Simulation summary

crystal & space group & case & experimental value & functional & remark & result \\
\hline
Ca2OBr2 & Ibam, #72 & - & - & DFT (r2SCAN) & - & shear elastic modulus 9 GPa; modulus of elasticity 24 GPa \\
BaTi6O13 (barium hexatitanate) & C2/m, #12 & - & - & r2SCANh & - & computed smallest direct band-gap energy E_g,dir 4.26 eV; D_calc 4.05 g cm⁻³ \\
MgBa2B3C3O9N3 & R3, #146 & - & - & hybrid DFT (HSE06) & without LO-TO splitting & highest optical phonon frequency at Γ 1600 1/cm \\
SnCu2Li(10-10) & P63/mmc, #194 & - & - & DFT (r2SCAN) & - & specific surface energy 0.93 J m-2 \\
Nb3TiTe3I5(11-23) & R3m, #160 & - & - & r2SCAN+rVV10 & may be polar & specific surface energy 0.45 J m-2 \\
LaTlTeSe(211) & F-43m, #216 & - & - & DFT (r2SCAN) & - & specific surface energy 0.43 J m-2 \\
HfTiBe2Si2 & P-3m1 & - & - & DFT (r2SCAN) & - & phonon-limited electrical resistivity at room temperature in the lowest-resistivity direction 14.64 μΩ-cm; resistivity anisotropy ρ_max/ρ_min 1.34; Ziman resistivity ρ_e-ph at T = 77 K (r²SCAN) 1.46 μΩ-cm; phonon-limited (1/ρ)(dρ/dT) at room temperature from r2SCAN 0.432 % per K; Drude mean free time of electrons at room temperature from the r2SCAN functional 37.3 fs; ħω_p (r²SCAN) 2.87 eV \\
Pd3YO4 & Pm-3n, #223 & - & - & DFT (PBEsol) & - & average volume per atom 12.0 Å3/atom \\
HgMg2Te3 & Fdd2, #43 & temperature: 900, bands: hse06, carriers: holes, doping: 19 & - & AMSET without the carriers' screening of phonons (r2SCAN's bands fitted to HSE06's, with spin-orbit coupling) & - & Seebeck coefficient calculated with AMSET at 900 K and a hole concentration of 10¹⁹ cm⁻³ 456 μV/K; p-type PF_max (AMSET, 900 K) 6.2 μW/(cm K²); p-type PF_max (AMSET, best axis, 900 K) 7.5 μW/(cm K²); AMSET p-type PF_best/PF_worst at 900 K and the optimal doping for the best axis 1.9; p-type zT_max at 900 K for an assumed κ_lat 0.45 \\
ZrGeO4 (zirconium orthogermanate) & I41/amd, #141 & temperature: 300 & - & DFT (r2SCAN) & - & highest principal lattice thermal conductivity (LTC) at room temperature from an r2SCAN phonon BTE calculation 15.48 W/m-K; Tr(κ_L)/3 of the isotopically pure material at room temperature (BTE, r2SCAN functional) 14.05 W/m-K; four-phonon contribution to the total scattering rate of heat-carrying phonons at room temperature (BTE, r2SCAN) 5.0 %; phonon mean free path at 50% cumulative lattice thermal conductivity at room temperature (BTE, r2SCAN) 35.3 nm; r2SCAN phonon thermal conductivity in the a direction at room temperature from Boltzmann transport theory 13.01 W/m-K; b-axis κ_l at room temperature obtained by solving the BTE with the r²SCAN functional 13.01 W/m-K \\
Si2Te3 & P-3 & - & Si2Te3 (hexagonal, P-31c): band gap 1.89 eV, density 4.53 g/cm³ (X-ray) & hybrid DFT (HSE06) & - & computed smallest direct band-gap energy E_g,dir 2.74 eV; D_calc 3.56 g cm⁻³; energy relative to competing phases -39 meV per atom \\
SbOSe & C2/m & - & - & hybrid DFT (HSE06) & - & computed smallest direct band-gap energy E_g,dir 1.56 eV; computed band gap with SOC 1.01 eV \\
CuCo2O4 (copper cobaltite) & I41/amd, #141 & - & CuCo2O4 (alloy, Fd-3m): highest zone-centre phonon 681 cm⁻¹ (Raman at room temperature) & hybrid DFT (HSE06) & - & HSE06-calculated position of the strongest infrared absorption line 657 1/cm; IR intensity of the strongest mode (HSE06) 1317 km/mol per formula unit; ΣI_IR/V (all modes, HSE06) 54.99 km/mol per Å³; HSE06 intensity of the strongest IR band as a share of the total IR intensity 37 %; ω_max(Γ) in HSE06 without LO-TO splitting 738 1/cm \\
MoB3 & R-3m & - & - & DFT (r2SCAN) & - & ΔH_f -0.34 eV/atom \\
Sr2SiB2O7 & P21, #4 & spin-restricted & - & DFT (r2SCAN) & - & ΔH_f -2.97 eV/atom \\
Cu3Ge (tricopper germanide) & I4/mmm, #139 & - & - & DFT (r2SCAN) & - & magnetic moment 0.00 μB/atom \\
Bi2SeS2 & R-3m, #166 & temperature: 900, bands: hse06, carriers: holes, doping: 19 & - & perturbation theory (r2SCAN) & - & AMSET input high-frequency relative permittivity 12.9 \\
GeSi2O6 & P212121 & - & - & DFT (r2SCAN) & or more & largest principal effective mass of holes 50 mₑ \\
SiSeS & Pna21, #33 & - & - & DFT (r2SCAN) & - & average volume per atom 24.3 Å3/atom \\
BiSr3F4(101) & P4/mmm, #123 & - & - & DFT (r2SCAN) & - & specific surface energy 0.45 J m-2 \\
WMgCaBaN4 & P21/c, #14 & - & - & DD-r2SCANH with spin-orbit coupling & - & minimum direct energy gap less the fundamental gap with the dielectric-dependent hybrid DD-r²SCANH 0.05 eV \\
LaCaO2 & Fd-3m, #227 & - & - & DFT (r2SCAN) & - & magnetic moment 0.00 μB/atom \\
CoBe3S4 & P3m1, #156 & - & - & DFT (r2SCAN) & without scattering by spins & r2SCAN phonon thermal conductivity in the a direction at room temperature from Boltzmann transport theory 49.61 W/m-K; b-axis κ_l at room temperature obtained by solving the BTE with the r²SCAN functional 49.61 W/m-K; lattice contribution to the c-axis thermal conductivity at room temperature from Boltzmann transport theory at the r2SCAN level 15.91 W/m-K; Tr(κ_L)/3 of the isotopically pure material at room temperature (BTE, r2SCAN functional) 39.85 W/m-K; highest principal lattice thermal conductivity (LTC) at room temperature from an r2SCAN phonon BTE calculation 49.61 W/m-K \\
Ni2ThSi2 & I4/mmm, #139 & - & volume 15.87 Å³/atom (diffraction) & DFT (PBEsol) & - & average volume per atom 15.5 Å3/atom \\